Computed values

compound & symmetry & theory & result & measured \\
\hline
Ce2N2Te & P-3m1, #164 & DD-RSH-CAM & calculated lowest direct bandgap 1.236 eV & - \\
TiSe & P-6m2, #187 & r²SCAN & volume 17.1 Å³/atom & TiSe (P63/mmc): volume = 17.06 Å³/atom (diffraction) \\
La3YS4 & Cmmm & PBEsol & bulk resistivity at room temperature 17.0 μΩ·cm & - \\
Sr2GeO4 & I4/mmm, #139 & r²SCAN & static dielectric constant 15.6 & - \\